pyrite-type ZnS2 by HSE06+D3 → E_f -0.56 eV/atom
Na2In2SiS6 (#9) by BEEF-vdW → E_f -0.89 eV/atom
Pb5S2I6 (#12) by HSE06, corrected for spin-orbit coupling → E_f -0.58 eV/atom
beta-LiAl (Fd-3m) by PET-OMATPES (a learned potential that was trained on r2SCAN), at its own relaxed structure and not DFT's → E_f -0.22 eV/atom [expt.: formation enthalpy = -0.252 eV/atom (experimental value quoted from Barin's thermochemical tables)]
AlB2-type YB2 (P6/mmm) by PET-OMat (a learned potential that was trained on PBE), at its own relaxed structure and not DFT's → E_f -0.57 eV/atom
spinel CoCr2O4 (#227) by PBE+U → E_f -2.11 eV/atom [expt.: formation enthalpy = -1432.2 kJ/mol (spinel, 298 K)]
Zn2In2S5 (#160) by revPBE+D3 → E_f -0.63 eV/atom
Zr5Ge3 (#193) by PBE → E_f -0.81 eV/atom